Simulation summary

PbTe (lead monotelluride) in P63/mmc, #194 by MACE-MPA-0 (machine-learned potential) → volume 35.8 Å³/atom; vs measured: PbTe (Fm-3m): volume = 33.90 Å³/atom (diffraction)
tetragonal Sr2ZnMoO6 by GGA-PBEsol → volume 12.2 Å³/atom; vs measured: volume = 12.46 Å³/atom (diffraction)
HfIn in P21/m, #11 by r²SCAN → volume 21.6 Å³/atom
Ta8Cu in I4/mmm by r²SCAN → volume 17.4 Å³/atom
Ta4Si3Ge in C2/m, #12 by r²SCAN → volume 16.0 Å³/atom
AlSiP in P3m1, #156 by GGA-PBEsol → volume 20.4 Å³/atom
PbSe2 in I4/mcm, at 1.5 GPa by r²SCAN → volume 26.5 Å³/atom
ZrCu2Ni2Ga in Imm2, #44, biaxially strained by +1% in the (001) plane by HSE → volume 13.5 Å³/atom
Cd2Sn2NAs3 in C2, #5 by r2SCANh → volume 24.3 Å³/atom
Fe3GaPb2 in P6/mmm, #191 by BEEF-vdW → volume 19.0 Å³/atom
Ba2CuZn in R3m, #160 by rev-vdW-DF2 → volume 37.0 Å³/atom
BaSr5Ga6 in Cm, #8 by GGA-PBEsol → volume 33.6 Å³/atom
In4Ni4BiSb3 in P-43m by HSE → volume 20.3 Å³/atom
SrLaAg2Si2 in P-3m1 by vdW-DF-cx → volume 23.8 Å³/atom
CdHg2Te2Se in Cmc21, #36 by r2SCAN+D3(BJ) → volume 32.7 Å³/atom
CaO2 (calcium dioxide) in Pna21, #33, biaxially strained by -2% in the (001) plane by BLYP → volume 13.1 Å³/atom
CsAlTe2 in C2/c, #15 by r²SCAN → volume 42.1 Å³/atom
Lu2S2Se in Immm by optB88-vdW → volume 25.6 Å³/atom
MgRbCl3 in Pm-3m by GGA-PBEsol → volume 24.6 Å³/atom; vs measured: MgRbCl3 (P63/mmc): volume = 25.54 Å³/atom (diffraction)
Te (tellurium) in P3121, #152, -1% uniaxial strain parallel to [0001] by PBEsol+D3 (remark: doubtful: it relaxed to a cell whose proportions differ from the given one's by over 8%) → volume 31.0 Å³/atom; vs measured: unstrained Te (P3121): volume = 33.99 Å³/atom (diffraction)
BaAgZnIn in R3m, #160 by r²SCAN → volume 28.4 Å³/atom
BaGeAs2O8 in C2/m, #12 by GGA-PBEsol → volume 13.9 Å³/atom
ZrAuGa in F-43m, #216, +1.5% uniaxial strain parallel to [001] by r2SCAN+rVV10 → volume 20.4 Å³/atom
Cu2GeS3 (copper germanium sulphide) in P31m, #157 by SOGGA → volume 17.9 Å³/atom